Calculated properties

[r2SCAN+D3(BJ)] aluminum tantalate (AlTaO4) in P-4m2, fixed ScTaO4 cell: calculated direct gap Eg,dir = 3.035 eV
[LDA] HfSiO4 in I-4m2, -1.5% biaxial strain in the (001) plane: volume = 10.8 Å³/atom; vs experiment: unstrained HfSiO4 (I41/amd): volume = 10.73 Å³/atom (diffraction)
[MACE-MPA-0 (machine-learned potential)] Cu2GaAlSe4 in I-4, -1.5% uniaxial strain along [001]: strain energy per atom = 0.663 meV/atom, uniaxial stress (tension positive) = -0.613 GPa
[PET-OMAD-S (machine-learned potential)] SnSi11 in Cm: K0 = 82 GPa
[PET-OMat-S (machine-learned potential)] Sc2GaN3 in I4/mmm: G_VRH = 129.9 GPa, Young's modulus E in the Hill approximation = 316.9 GPa, C11 = 375.2 GPa, C12 = 49.95 GPa, C13 = 131.4 GPa, C33 = 322.7 GPa
[rev-vdW-DF2] In5Al2As5Sb2 in R3m: calculated E_gap = 0.00 eV
[MACE-MPA-0+D3(BJ) (machine-learned potential)] InAlO3 in C2/m: volume = 11.0 Å³/atom
[r2SCAN+rVV10] L12 MnPd3: ΔHf = -0.37 eV per atom
[PBEsol] cristobalite-like boron phosphate: calculated direct gap Eg,dir = 7.488 eV
[MACE-MPA-0 (machine-learned potential)] Mg3HgSeSTe2 in P3m1: ΔHf = -0.87 eV per atom
[WC] Ga2PAs in F-43m (remark: doubtful: it includes the strain energy of another functional's geometry): ΔHf = -0.34 eV per atom
[PBE] NiCuAl3 in P3m1, sheared by +1.2% between the [1-100] and [0001] axes: mean density of states in a window of roughly ±0.2 eV centred on EF = 0.201 states/eV per atom, strain energy per atom = 0.506 meV/atom, shear stress = 0.975 GPa
[BLYP+D3] InAlN2 in P3m1, under uniaxial strain of +1.5% in the [0001] direction: calculated direct gap Eg,dir = 0.437 eV; vs experiment: Al0.5In0.5N (alloy, wurtzite, P63mc): optical gap = 2.56 eV (film, sputtered on sapphire, degenerate n-type 10^20-10^21 cm-3, Burstein-Moss shifted)
[revPBE+D3(BJ)] Sn2S3Se in P3m1, (0001) biaxial strain, ε = -2.4%: calculated direct gap Eg,dir = 1.087 eV
[PBE] BiGe2SbTe5 in P3m1 (remark: doubtful: it includes the strain energy of another functional's geometry): ΔHf = -0.14 eV per atom
[PET-OMat-S (machine-learned potential)] NiPd in R-3m: volume = 13.2 Å³/atom
[PBE] Co5Ge2Si3 in C2/m: magnetic moment per atom = 0.17 Bohr magnetons per atom
[SevenNet-0 (machine-learned potential)] HfTa2N3 in P-3m1: volume = 11.1 Å³/atom
[WC] AuCl, sheet, +0.5% biaxial strain in its plane: electron effective mass m* = 3.02 m_e
[r2SCAN] nickel monoaluminide (NiAl) in R-3m: mean density of states in a window of roughly ±0.2 eV centred on EF = 0.372 states/eV per atom, ⟨vF⟩ = 6.718 10⁵ m/s
[HSE06@PBE] lanthanum lutetium oxide (LaLuO3) in P3m1: calculated E_gap = 6.03 eV; vs experiment: LaLuO3 (Pnma): optical gap = 5.6 eV (at an unstated temperature, on a single crystal)
[revPBE+D3(BJ)] Rb5CuSe3 in P-62m (remark: doubtful): orientationally averaged effective hole mass (harmonic average) = 3.015 m_e
[r2SCAN] SnSi4C5 in P3m1, pressure: 6 GPa: volume = 11.1 Å³/atom
[LAK] Ta3Hf2C5 in I4/mmm, fixed Ta3Ti2C5 cell: mean density of states in a window of roughly ±0.2 eV centred on EF = 0.231 states/eV per atom
[r2SCAN0+D4] LaLuAl2O6 in I-42m, under uniaxial strain of -1% in the [110] direction: calculated direct gap Eg,dir = 6.424 eV
[PET-OMat-S+D3(BJ) (machine-learned potential)] W3MoSe4Te4 in Pmm2, +3% biaxial strain in the (010) plane, other dimensions held: strain energy per atom = 21.98 meV/atom, mean in-plane stress (negative in compression) = 4.997 GPa
[HSE06] silicon tetrabromide (SiBr4) in P2_1/c: calculated direct gap Eg,dir = 5.392 eV
[PET-MAD-S 1.6 (machine-learned potential)] YScIn2N4 in Cm, +1% biaxial strain in the (100) plane: strain energy per atom = 3.082 meV/atom, mean in-plane stress (negative in compression) = 3.792 GPa
[PBE] MgH2O2, 2D form: lattice constant a = 3.173 Å, thickness d from the bottommost to the topmost atom = 4.005 Å
[PBE] GaAlAsSb in Pmm2, (001) biaxial strain, ε = -3%: wavenumber of the lowest-lying optical phonon at the Brillouin zone centre (negative if imaginary) = 63.57 cm⁻¹
[PBEsol] NiZnSn2 in P-3m1: volume = 18.7 Å³/atom
[PBEsol] PtPdNi2Si4 in Pm: minimum distance from Si to its nearest neighbors = 2.296 Å, maximum first-shell bond length around silicon = 2.734 Å